Computed values

At the DFT (PBEsol) level, an In_Cd center in cubic Li2CdPd [Fm-3m, cubic] (12.5% In) (remark: doubtful) shows a density of states within about 0.4 eV of the Fermi energy of 0.321 states/eV per atom. According to DFT (PBEsol), diamond cubic Sn has a density of states within about 0.4 eV of the Fermi energy of 0.088 states/eV per atom, a GH of 21.53 GPa, an E_VRH of 55.16 GPa, a C11 of 62.40 GPa, a C12 of 31.68 GPa and a C44 of 27.00 GPa. In the lab, it shows a C11 of 69 GPa (inelastic neutron scattering), a C12 of 29.3 GPa (gray tin, 300 K) and a C44 of 36.2 GPa (gray tin). In the lab, Sn (tetragonal (white tin), I41/amd) shows a Young's modulus of 53 GPa. In the lab, Sn (tetragonal, I41/amd) shows a shear modulus of 20.4 GPa (polycrystal). According to DFT (PBE), monoclinic AgCu3As4S4 [Pm, monoclinic] has a density of states within about 0.4 eV of the Fermi energy of 0.098 states/eV per atom. According to DFT-LDA, a v_B (q = 0) center (site 1 of 2) in orthorhombic ScVB4 [Pmmm, orthorhombic] (24-atom cell) has a density of states within about 0.4 eV of the Fermi energy of 0.300 states/eV per atom. According to r2SCAN meta-GGA, orthorhombic CdB4Sn [Pmmm, orthorhombic] has a density of states within about 0.4 eV of the Fermi energy of 0.272 states/eV per atom. At the DFT (PBEsol) level, a Fe_Co center (site 2 of 7) in trigonal Rh3Co7 [P3m1, trigonal] (14.3% Fe) shows a density of states within about 0.4 eV of the Fermi energy of 1.287 states/eV per atom, a spin polarization P close to the Fermi level of -21.24 %, a total spin moment ms of the cell of 13.13 μ_B and a maximum spin magnetic moment on a single atom of 2.467 μ_B. At the DFT (PBEsol) level, a W_Ti center (site 1 of 2) in rhombohedral Ti2NbTa2C5 [R3m, rhombohedral] (16.7% W) shows a density of states within about 0.4 eV of the Fermi energy of 0.313 states/eV per atom. According to vdW-DF-cx, Au substituting for Ni (next to 4 Fe, 6 Ni and 2 Pt) in Fe2Pt3Ni3 [P4mm] (16.7% Au) has a density of states within about 0.4 eV of the Fermi energy of 0.977 states/eV per atom, a spin polarization P close to the Fermi level of -50.06 %, a total spin moment ms of the cell of 17.87 μ_B and a maximum spin magnetic moment on a single atom of 3.122 μ_B. According to DFT-LDA, a Sb_Ta center in trigonal TaNbVN3 [P3m1, trigonal] (1 in 4) has a density of states within about 0.4 eV of the Fermi energy of 0.104 states/eV per atom. According to GFN1-xTB (tight binding), a V_S (q = 0) center (next to 2 Mo and 1 W) in orthorhombic NbW2MoS8 [Pmm2, orthorhombic] (24-atom cell) has a density of states within about 0.4 eV of the Fermi energy of 0.348 states/eV per atom. According to optB86b-vdW, a Cl_S center (next to 3 Ta) in hexagonal TaWS4 [P-6m2, hexagonal] (1 in 16) has a density of states within about 0.4 eV of the Fermi energy of 0.249 states/eV per atom. According to DFT (PBEsol), a Nb_Hf (q = 0) center in orthorhombic HfNbN2 [Pmma, orthorhombic] (32-atom cell) has a density of states within about 0.4 eV of the Fermi energy of 0.375 states/eV per atom. According to DFT (PBE), a Pt_Cu (q = 0) center in L11 PtCu (32-atom cell) has a density of states within about 0.4 eV of the Fermi energy of 0.597 states/eV per atom. According to DFT (PBE), an Ir_Ru center in trigonal TiVRuC [P-3m1, trigonal] (25% Ir) has a density of states within about 0.4 eV of the Fermi energy of 0.720 states/eV per atom. At the r2SCAN meta-GGA level, trigonal Nb3W2C2N3 [P3m1, trigonal] shows a density of states within about 0.4 eV of the Fermi energy of 0.138 states/eV per atom. According to r2SCAN meta-GGA, a Hf_Ti center (15-fold site) in orthorhombic Ti3Co2NiSi3 [Amm2, orthorhombic] (1 in 12) has a density of states within about 0.4 eV of the Fermi energy of 0.649 states/eV per atom.